| Compound | Space group | Case | lab value | Functional | Result |
|---|---|---|---|---|---|
| Ba$_3$Sc$_2$O$_5$Te | P4/mmm, No. 123 | - | - | an independent-particle absorption spectrum (r2SCAN, shifted to G0W0's gap) | birefringence at 285 nm 0.230; refractive index at 285 nm 2.59; theoretical height of the onset of absorption above the band gap 0.26 eV |
| LiAl$_2$SbO$_6$ | R3, No. 146 | - | - | HSE | magnetic moment 0.00 μB/atom |
| K2NbO3(OH) | P21 | - | - | r²SCAN | electronic permittivity 3.70; lowest optical vibration at Γ 37 cm⁻¹; highest vibration at Γ, with the longitudinal shift 3585 cm⁻¹; mean frequency of the polar vibrations 91 cm⁻¹ |
| NaMgPd$_2$Sb$_2$ | P$\bar{4}$m2, No. 115 | - | - | r2SCAN, for the best-conducting or the mean polarisation | energy of the lowest plasmon for the best-conducting or the mean polarisation 2.46 eV |
| strontium lanthanum aluminate | I4mm, No. 107 | - | - | r²SCAN | volume 12.7 Å³/atom |
| double perovskite strontium aluminum tantalate | - | temperature: 300, grain: 20 | - | Boltzmann equation in r2SCAN | mean lattice thermal conductivity at 300 K by the Boltzmann equation in r2SCAN 9.05 W/(m K); lattice thermal conductivity in its worst direction at 300 K by the Boltzmann equation in r2SCAN 9.05 W/(m K); ratio of the best direction's lattice thermal conductivity to the worst's at 300 K by the Boltzmann equation in r2SCAN 1.00; mean width of the phonons, as a share of their frequency, at 300 K by the Boltzmann equation in r2SCAN 1.9 %; share of the lattice thermal conductivity that is tunnelling between modes at 300 K by the Boltzmann equation in r2SCAN 8 %; lattice thermal conductivity in r2SCAN at 300 K in grains of 20 nm 5.8 W/(m K) |
| Ba$_3$La$_9$AsSe$_{15}$ | R3, No. 146 | - | - | r2SCAN+rVV10 | volume 27.9 Å³/atom |
| Hg2GeTe4 | I-4 | - | - | r2SCAN+rVV10 | density 7.17 g/cm³; energy above competing phases -17 meV/atom; cohesive energy 2.35 eV/atom |
| BiTa$_2$Se$_4$ | R$\bar{3}$m, No. 166 | - | - | r2SCAN+D4 | resistivity times mean free path, along the worst axis 51.0 10⁻¹⁶ Ω m²; mean plasma frequency within the layers 3.92 eV |
| Zn$_3$RuS$_8$ | R$\bar{3}$, No. 148 | - | - | r²SCAN | volume 16.8 Å³/atom |
| Hg$_2$TaOF$_5$ | P1, No. 1 | - | - | r2SCAN+rVV10 | formation energy -2.54 eV/atom |
| Cd$_6$Ti$_6$O$_{17}$(TeO$_3$) | P1, No. 1 | - | - | r²SCAN | volume 12.0 Å³/atom |
| ordered TlI$_{0.25}$Cl$_{0.75}$ | Im$\bar{3}$m, No. 229 | - | - | HSE | theoretical band gap 2.25 eV |
| Hf$_4$PtAg | P4/mmm, No. 123 | - | - | r²SCAN | density 14.14 g/cm³; energy above competing phases 30 meV/atom; cohesive energy 6.11 eV/atom; states at Fermi level 0.55 per eV per atom |
| sodium tetrafluoroborate | I4$_1$/a, No. 88 | - | - | r²SCAN | magnetic moment 0.00 μB/atom |
| Co$_2$Sn$_3$Te$_3$ | R$\bar{3}$, No. 148 | - | - | HSE | theoretical band gap 0.83 eV |
| rhombohedral boron monosulfide | - | - | band gap 3.1 eV (rhombohedral layered r-BS, powder, 300 K, UV-visible absorption spectroscopy) | r²SCAN | theoretical band gap 2.56 eV |
| RhZn$_2$ | Cmcm, No. 63 | - | - | GGA-PBEsol | magnetic moment 0.00 μB/atom |
| NaSb$_5$S$_8$ | P$\bar{1}$, No. 2 | - | - | r2SCAN+rVV10 | magnetic moment 0.00 μB/atom |
| Lu2BiCl2 | P-3m1 | - | - | r2SCAN+rVV10 | volume 26.7 Å³/atom |
| ordered Sn$_{0.5}$Si$_{0.5}$F$_3$ | P1, No. 1 | - | - | HSE | theoretical band gap 6.33 eV |
| K$_2$NiH$_6$ | Fm$\bar{3}$m, No. 225 | - | - | r2SCAN+rVV10 | largest Brillouin figure n⁷p²/ρv 130.4 10⁻⁹ m² s/kg; change of the mean refractive index with pressure 19.88 10⁻³ per GPa; largest stress-optic coefficient 7.9 per TPa; largest acousto-optic figure of merit for longitudinal sound 7.08 10⁻¹⁵ s³/kg |
| Hf$_2$NbP$_2$N | R3m, No. 160 | - | - | r²SCAN | formation energy -1.42 eV/atom |
| Cs3RbAgI3 | R-3m | - | - | r2SCAN+rVV10 | formation energy -1.28 eV/atom |